AuRhF4 in Cmmm, in the AgRhF4 lattice
functional: r²SCAN+D3(BJ)
lowest q = 0 optical phonon frequency ν_opt (minus sign if imaginary): -111.2 cm⁻¹

Ag2ZnPbSe4 in I-4
functional: HSE06
mean atomic volume: 27.4 Å³/atom

Ti2Rh2BiAs in P-4m2
functional: HSEsol
remark: without LO-TO splitting
maximum zone-center phonon frequency (no LO-TO splitting): 301 cm⁻¹

CaLaAuCu in F-43m
functional: SCAN
mean atomic volume: 23.9 Å³/atom

CsKRbLaI6 in R3
functional: SevenNet-0 (machine-learned potential)
mean atomic volume: 58.0 Å³/atom

Sc2GeO5 in Cmc21
functional: HSE06
remark: without LO-TO splitting
maximum zone-center phonon frequency (no LO-TO splitting): 926 cm⁻¹

HfCoAl5 in P4/mmm
functional: GGA-PBEsol
lowest q = 0 optical phonon frequency ν_opt (minus sign if imaginary): 147.8 cm⁻¹
phonon-induced electrical resistivity parallel to the basal plane at 300 K: 8.750 μΩ-cm
phonon-limited electrical resistivity ρc at 300 K: 18.45 μΩ-cm
λ: 0.237
300 K electron mean free path: 14.21 nm

LaBi2O4Cl in P4/mmm
functional: GGA-PBEsol
density ρ: 7.819 g/cm^3
mean nearest-neighbour distance: 2.414 angstrom
a: 3.934 angstrom
lattice parameter c: 9.006 angstrom
mean bond length between the La site and its 8 nearest neighbours: 2.476 angstrom
measured: a = 3.955, c = 9.127 Å (X-ray and neutron powder diffraction)

dilithium peroxide (LiO) in P-62m
functional: PET-OMAD-S (machine-learned potential)
mean atomic volume: 8.1 Å³/atom
measured: LiO (P63/mmc): volume = 8.47 Å³/atom (diffraction)

Rb2AuCuSe2 in C2/m, ε_[001] = +2%, uniaxial
functional: r²SCAN
remark: without LO-TO splitting
maximum zone-center phonon frequency (no LO-TO splitting): 308 cm⁻¹

Rh2AuAl in P4/mmm
functional: PBEsol+DMFT
calculated energy band gap: 0.00 eV

Ir2AgAuSn8 in I4/mmm
functional: HISS
bulk modulus B0: 93 GPa

Nb5Cu in Cmmm
functional: r²SCAN
a: 4.526 angstrom
lattice constant b: 13.36 angstrom
lattice parameter c: 3.378 angstrom
density ρ: 8.589 g/cm^3
mean nearest-neighbour distance: 2.761 angstrom

Pb4CdSTe4 in R-3m, under 8 GPa pressure
functional: HSE06
calculated energy band gap: 0.49 eV

SrZnSi2N4 in I-4
functional: GGA-PBEsol
elastic constant C13: 126.0 GPa
elastic constant C33: 144.0 GPa
elastic constant C44: 91.06 GPa
Poisson's ratio νH in the Hill approximation: 0.307
vL (polycrystal): 7.092 km s⁻¹
transverse elastic wave velocity in the polycrystal: 3.740 km s⁻¹

SbLaO3 in R3m
functional: GGA-PBEsol
density ρ: 5.016 g/cm^3
mean nearest-neighbour distance: 2.048 angstrom
a: 6.546 angstrom
lattice parameter c: 8.261 angstrom
mean bond length between the La site and its 6 nearest neighbours: 2.432 angstrom

Cd3GeI8 in R-3m
functional: TPSS
remark: doubtful: it includes the strain energy of another functional's geometry
E_f: -0.60 eV/atom

SbNO in Cc, -0.5% biaxial strain in the (001) plane
functional: BEEF-vdW
calculated energy band gap: 1.17 eV

PdZnAgCu in P4mm
functional: GGA-PBEsol
direction-averaged ρλ: 9.109 10⁻¹⁶ Ω m²
ρλ figure of merit for basal-plane transport: 8.870 10⁻¹⁶ Ω m²
ρλ product along [001]: 9.626 10⁻¹⁶ Ω m²
Poisson's ratio νH in the Hill approximation: 0.394

SrMg2TeO6 in R-3, under 10 GPa pressure
functional: r²SCAN+D4
mean atomic volume: 11.8 Å³/atom

RbMgCl3 in Pm-3m, +1% biaxial strain in the (110) plane, other dimensions held
functional: DD-r²SCANH
calculated lowest direct band-gap energy E_dir: 8.174 eV

Nb4VZn in Amm2
functional: HSE06
density of electronic states g(E) within roughly 0.4 eV on either side of the Fermi level: 0.864 states/eV per atom
frequency of the highest optical mode at Γ in the computed cell: 248.6 cm⁻¹
alloy formation enthalpy from the Cmmm parent compounds V5Zn and Nb5Zn: 23.76 meV/atom

Mg2Rh3In in Cmmm, ε_[100] = -0.75%, uniaxial
functional: PET-OMat-S (machine-learned potential)
mean atomic volume: 15.8 Å³/atom

AgCuAsO4 in I-4, under +3% shear between [100] and [001]
functional: HSE06
net spin moment: 0.14 μB/atom